We ran DFT-r2SCAN on WB3P5 (R3m) and found that its bulk modulus is 165 GPa. We ran r2SCAN+U on beta-B2O3 and found that its bulk modulus is 174 GPa. Measurements on it find a bulk modulus of 169 GPa (powder, synchrotron X-ray diffraction in a diamond anvil cell).